Calculations on rock-salt indium(II) telluride (-1.2% biaxial strain in the (001) plane) with DFT-PBEsol yield a volume of 28.8 Å³/atom. Experiment gives unstrained InTe (Fm-3m) a volume of 29.22 Å³/atom (diffraction).
With DFT-PBE, we obtain for TaNbC2 [R-3m] (at 6 GPa) a volume of 10.9 Å³/atom.
With DFT (LDA), we obtain for NiZnSn2 [P-3m1, no. 164] (-1% biaxial strain in the (0001) plane) a volume of 17.8 Å³/atom.
With DFT-PBE, we obtain for MnFe3Ni4 [I4/mmm, no. 139] (+1% uniaxial strain along [001]) a volume of 11.5 Å³/atom.
Calculations on Ag5CdSn2 [Pmm2, no. 25] (+1% uniaxial strain along [100]) with PET-MAD-S 1.6 (machine-learned potential) yield a volume of 19.5 Å³/atom.
Calculations on ordered GaSe0.5S0.5 [R3m, no. 160] with SevenNet-l3i5+D3(BJ) (machine-learned potential) yield a volume of 23.1 Å³/atom.
With DFT-PBE, we obtain for Sc2GaAl3N6 [Cm, no. 8] (+2% biaxial strain in the (100) plane) a volume of 10.1 Å³/atom.
Calculations on In5GaBi6 [P-4m2, no. 115] (+0.75% biaxial strain in the (100) plane) with PET-OMAD-S (machine-learned potential) yield a volume of 28.6 Å³/atom.
Calculations on LaCuSTe [P2_1/c, no. 14] (-0.75% biaxial strain in the (010) plane) with DFT-r2SCAN yield a volume of 23.5 Å³/atom. When unstrained LaCuSTe (P21/c) is measured, the volume is 23.46 Å³/atom (153 K, diffraction).
Calculations on CsLiCdF4 [P4/mmm, no. 123] with DFT-PBE yield a volume of 21.0 Å³/atom.
Calculations on rock-salt tantalum(IV) carbide with AM05 yield a volume of 10.9 Å³/atom. Measurements on it find a volume of 11.04 Å³/atom (diffraction).
Calculations on Mg2ZnO3 [Immm, no. 71] (-1% biaxial strain in the (010) plane) with revPBE yield a volume of 9.9 Å³/atom.
Calculations on ordered Mg0.5Hg0.5S [P-4m2, no. 115] with TPSS yield a volume of 24.9 Å³/atom.
Calculations on AlB3N4 [P-43m] (+4.5% uniaxial strain along [111]) with SevenNet-0 (machine-learned potential) yield a volume of 7.3 Å³/atom.
With GFN1-xTB (tight binding), we obtain for beta-trisilicon tetranitride [P6_3/m, no. 176] (-0.8% biaxial strain in the (0001) plane) a volume of 11.2 Å³/atom. In experiments on unstrained Si3N4 (P63/m), the volume is 10.40 Å³/atom (295 K, diffraction).
With DFT-PBEsol, we obtain for ScPb2SbO6 [P4/mmm, no. 123] a volume of 13.3 Å³/atom.
With PET-MAD-S 1.6 (machine-learned potential), we obtain for TcN [P63/mmc] a volume of 9.6 Å³/atom.
Calculations on Au3Sb [P-6m2, no. 187] with PET-OMat-S (machine-learned potential) yield a volume of 20.3 Å³/atom.
Calculations on Ba4P2FCl [C2/m, no. 12] with DFT-PBEsol yield a volume of 31.6 Å³/atom.
With r2SCAN+rVV10, we obtain for In3GaPSb3 [Pmm2] (+1.2% uniaxial strain along [001]) a volume of 30.8 Å³/atom.
With PBE+D3(BJ), we obtain for ordered AlSe0.5S0.5 [R3m, no. 160] (-1.2% biaxial strain in the (0001) plane) a volume of 22.5 Å³/atom.
Calculations on face-centered cubic elemental rhodium with DFT-PBE (remark: doubtful) yield a volume of 14.0 Å³/atom. As measured, Rh (Fm-3m) has a volume of 13.75 Å³/atom (diffraction).
With DFT-PBE, we obtain for MgCdSn2O6 [R3, no. 146] (+3% biaxial strain in the (0001) plane) a volume of 13.0 Å³/atom.
Calculations on Cs2LiInBr6 [P4/mmm, no. 123] (P4/mmm order with 67% unlike pairs) with DFT-PBEsol yield a volume of 32.8 Å³/atom.